First-principles data

| Compound | Space group | System | experiment | Theory | Result |
|---|---|---|---|---|---|
| orthorhombic osmium diboride | - | pressurized to 1.5 GPa | OsB2 (Pmmn) at ambient pressure: electron–phonon coupling constant 0.5 (by McMillan's formula, inverted McMillan formula) | DFT (r2SCAN) | λ_e-ph 0.482; electronic MFP λ_e (T = 300 K) 6.924 nm |
| Sn4Ni3 | C2/m | pressurized to 5 GPa | - | DFT (PBEsol) | lowest q = 0 optical phonon frequency ν_opt (minus sign if imaginary) 101.2 cm-1 |